InSbSSe$_{2}$ in P3m1, -0.5% uniaxial strain along [11-20] | rev-vdW-DF2 | mean electron mass: 0.15 m_e
RuFeP$_{2}$ in P2$_{1}$/m | SCAN+rVV10 | net moment: 0.12 μB/atom
Fe2NiB in Pnma, +3% shear strain between [001] and [100] | DFT (LDA) | net moment: 1.06 μB/atom
ordered Cs$_{0.75}$Na$_{0.25}$S in Immm | rMGGAC | mean electron mass: 0.59 m_e
hexagonal tungsten disilicide, +1.6% uniaxial strain along [1-100] | DFT-r2SCAN | volume: 13.5 Å³/atom; vs experiment: unstrained WSi2 (I4/mmm): volume = 13.48 Å³/atom (diffraction)
Cu3AsS4 in Amm2 | DFT-r2SCAN | volume: 18.4 Å³/atom; vs experiment: Cu3AsS4 (Pmn21): volume = 18.27 Å³/atom (diffraction)
LiH4PCO3 in P21/c, -1.2% uniaxial strain along [010] | rVV10 | mean electron mass: 0.59 m_e
Sr$_{2}$MgAg$_{4}$Ga$_{3}$ in P$\bar{4}$m2 | DFT-PBEsol | reflectance at 589 nm: 73.90 % | refractive index at 589 nm: 1.248 | extinction coefficient at 589 nm: 3.752 | refractive index at 193 nm: 0.842 | extinction coefficient at 193 nm: 1.664
NaAg$_{3}$HfTe$_{4}$ in P$\bar{4}$3m, +1.6% uniaxial strain along [001] | AK13 | calculated smallest direct gap: 2.582 eV
FeNi$_{5}$ in Cmmm, +4.5% uniaxial strain along [001] | DFT-PBEsol | lattice constant a: 3.427 Å | lattice constant b: 10.24 Å | lattice constant c: 3.646 Å | density: 9.067 g/cm³ | mean distance to the nearest neighbour: 2.409 Å | shortest distance from Fe to its first shell of neighbours: 2.404 Å
BaCu$_{4}$As$_{2}$ in R$\bar{3}$m | DFT-PBEsol | density of states within about 0.2 eV of the Fermi level: 0.281 states/eV per atom
LaTaN$_{2}$O in Fmmm, +1.5% biaxial strain in the (100) plane | DFT-r2SCAN | energy relative to the unstrained cell: 8.909 meV/atom | mean in-plane stress, positive in tension: 7.338 GPa
TiPdGe in P$\bar{6}$2m, +0.8% uniaxial strain along [0001] | optB88-vdW | calculated band gap: 0.00 eV
Nb6Au7 in R-3m | HSE03 | density of states within about 0.4 eV of the Fermi level: 0.860 states/eV per atom
Ag$_{3}$Cd in Pm$\bar{3}$m, on the lattice of Ag3In | optPBE-vdW | Poisson's ratio (Hill average): 0.362 | longitudinal speed of sound in a polycrystal: 3.202 km/s | transverse speed of sound in a polycrystal: 1.490 km/s | elastic Debye temperature: 186.2 K
C$_{18}$H$_{12}$N$_{4}$ in P$\bar{1}$, at 1 GPa | r2SCAN+D3(BJ) (remark: doubtful) | hole mass (harmonic mean over directions): 0.628 m_e
Cu$_{4}$SnO$_{5}$ in I4/m | DFT-PBEsol | density of states within about 0.2 eV of the Fermi level: 0.514 states/eV per atom
NbWZr2S8 in P3m1 | optB86b-vdW | density of states within about 0.4 eV of the Fermi level: 0.365 states/eV per atom
V$_{4}$RhPt in F$\bar{4}$3m, +3.6% biaxial strain in the (001) plane, other dimensions held | DFT-PBEsol | density of states within about 0.2 eV of the Fermi level: 1.000 states/eV per atom | energy relative to the unstrained cell: 46.94 meV/atom | mean in-plane stress, positive in tension: 14.74 GPa
WP (tungsten phosphide) in I4$_{1}$md | MS1 | density of states within about 0.2 eV of the Fermi level: 0.516 states/eV per atom | mean Fermi velocity: 4.972 10⁵ m/s | energy relative to the Pnma structure: 39.93 meV/atom
YCrRh6 in P4/mmm | DFT-r2SCAN | density of states within about 0.2 eV of the Fermi level: 0.809 states/eV per atom | shear modulus (Hill average): 110.5 GPa | Young's modulus (Hill average): 282.5 GPa | elastic constant C11: 334.3 GPa | elastic constant C12: 166.3 GPa | elastic constant C13: 151.7 GPa
Ta$_{4}$FeIr$_{3}$ in I4/mmm | DFT-PBEsol | elastic constant C33: 446.1 GPa | elastic constant C44: 119.3 GPa | Poisson's ratio (Hill average): 0.356 | transverse speed of sound in a polycrystal: 2.212 km/s | elastic Debye temperature: 298.9 K
AsSe2 in C2/m | r2SCAN+D3(BJ) | lattice constant a: 14.96 Å | lattice constant b: 3.849 Å | lattice constant c: 5.699 Å | density: 5.066 g/cm³ | mean distance to the nearest neighbour: 2.374 Å | β of the conventional cell: 111.5 °
Nb2WMo4 in Fmm2, +1.2% uniaxial strain along [010] | DFT-r2SCAN | lattice constant a: 3.185 Å | lattice constant b: 4.577 Å | lattice constant c: 31.40 Å | density: 10.93 g/cm³ | mean distance to the nearest neighbour: 2.734 Å | shortest distance from W to its first shell of neighbours: 2.709 Å